## Ba-Hg-Zn-Ga compound BaHgZn₂Ga (space group Imm2), 2 GPa
r2SCAN results
remark: without LO-TO splitting
ω_max(Γ): 174 cm⁻¹

## Pd-Au-Zn compound Pd₂AuZn₃ (space group P4/mmm), +1.5% (001) biaxial strain
PET-OMAD-S (machine-learned potential) results
frequency of the lowest Γ-point optical mode (negative values denote imaginary frequencies): 63.38 cm⁻¹

## VPdGa (space group P-62m)
HSE06 results
net magnetic moment μ: 0.8 μB per atom

## La-Sc-Ru compound LaScRu (space group P4/nmm)
MS-B86bl results
formation energy per atom: -0.3 eV per atom

## Ca4AsSeSCl (space group I-4m2)
r2SCAN results
remark: doubtful
hole effective mass (harmonic mean over directions): 0.592 m₀

## silver barium bromide (AgBa₂Br₅) (space group C2/c)
PBEsol results
formation energy per atom: -1.9 eV per atom

## Ni-Al-Cu compound NiAlCu₂ (space group I-4m2)
PBEsol results
orientation-averaged ρλ product: 7.768 10⁻¹⁶ Ω m²
bulk resistivity × MFP, basal plane: 8.721 10⁻¹⁶ Ω m²
(ρλ)_c: 6.376 10⁻¹⁶ Ω m²
Poisson's ratio (Voigt–Reuss–Hill average): 0.340
aggregate compressional wave velocity VP: 5.731 km s⁻¹
isotropic aggregate VS: 2.824 km s⁻¹

## Ca-Mg-Rh compound Ca₂MgRh₂ (space group Immm)
SevenNet-0 (machine-learned potential) results
remark: doubtful: it relaxed to a cell whose proportions differ from the given one's by over 8%; without LO-TO splitting
ω_max(Γ): 299 cm⁻¹

## Ge₂Sn₃S₄Se₆ (space group P3m1)
rVV10 results
frequency of the lowest Γ-point optical mode (negative values denote imaginary frequencies): 13.07 cm⁻¹

## K₃O₄Cl (space group I4/mmm)
HSE06 results
average volume per atom: 21 Å^3/atom

## CaPtBN (space group P4/nmm), at the lattice parameters of CaNiBN
PBEsol results
average nearest-neighbor distance ⟨dNN⟩: 1.792 Å
⟨d⟩ from the Pt site to its 4 NNs: 2.176 Å

## rocksalt GaN
RPA@r²SCAN results
formation energy per atom: -0.2 eV per atom
experimental value: GaN (P63mc): formation enthalpy = -160 kJ/mol (298 K, thermochemical tables)

## Mn-Co-Al compound MnCo₃Al₂ (space group P4/mmm)
revTPSS results
net magnetic moment μ: 0.7 μB per atom

## Cd₂Sn₂P₃Sb (space group C2)
PET-OMat-S (machine-learned potential) results
remark: without LO-TO splitting
ω_max(Γ): 309 cm⁻¹

## Si₂SnGe (space group Cc), +1% axial strain in the [001] direction
LAK results
average volume per atom: 25 Å^3/atom

## strontium osmium oxide (SrOs₂O₆) (space group P-31m), +1.5% (0001) biaxial strain
r2SCAN results
lattice constant a: 5.384 Å
lattice parameter c: 5.022 Å
volumetric mass density: 7.428 g/cm³
average nearest-neighbor distance ⟨dNN⟩: 2.021 Å
minimum first-shell distance around Os: 1.954 Å
d_max from Os to its first coordination shell: 1.954 Å